Calculated properties

## HfMoTiN3 in Imm2
PET-OMat-S (machine-learned potential) results
volume: 10.6 Å^3/atom

## Cd2SeTe in P3m1, -1.5% biaxial strain in the (0001) plane
DFT (PBE) results
volume: 32.6 Å^3/atom

## HfSi2 in P6/mmm
r2SCAN meta-GGA results
volume: 16.1 Å^3/atom
measured: HfSi2 (Cmcm): volume 16.23 Å³/atom (diffraction)

## ZrTaSi4 in F222
DFT (PBE) results
volume: 15.6 Å^3/atom